Simulation summary

[SevenNet-l3i5 (machine-learned potential)] B2 FeAl: atomic volume = 11.8 Å^3/atom; vs experimental value: volume 12.32 Å³/atom (diffraction)
[DFT-LDA] monoclinic Pt2NiCd [C2/m, #12], +0.5% isotropic strain within the (010) plane: atomic volume = 14.5 Å^3/atom
[PBE+D3] tetragonal NaZnP [P4/nmm, #129], +3% uniaxial strain parallel to [001]: atomic volume = 18.7 Å^3/atom
[SevenNet-0 (machine-learned potential)] trigonal HfWN [P31m, #157], +0.8% isotropic strain within the (11-20) plane: atomic volume = 13.9 Å^3/atom
[DFT (PBEsol)] orthorhombic HfTaTi2Si4 [Pmmm, #47]: atomic volume = 15.2 Å^3/atom
[DFT-LDA] tetragonal La2AgPbSb4 [P-4m2, #115]: atomic volume = 27.2 Å^3/atom
[PET-OMAD-S+D3(BJ) (machine-learned potential)] monoclinic WMoS2Te2 [Cm, #8]: atomic volume = 20.1 Å^3/atom
[DFT (PBE)] monoclinic Co2Fe3 [C2/m, #12]: atomic volume = 11.5 Å^3/atom
[PBE+U] LiCoF4 [P21/c]: atomic volume = 11.1 Å^3/atom; vs experimental value: volume 10.65 Å³/atom (diffraction)
[GFN1-xTB (tight binding)] monoclinic Ga5InN6 [Cm, #8]: atomic volume = 13.6 Å^3/atom
[DFT-LDA] tetragonal Pt2CuAl [P4/mmm, #123], -1.5% uniaxial strain parallel to [110]: atomic volume = 13.3 Å^3/atom
[DFT (PBEsol)] tetragonal TaSbSe5 [I4mm, #107]: atomic volume = 44.6 Å^3/atom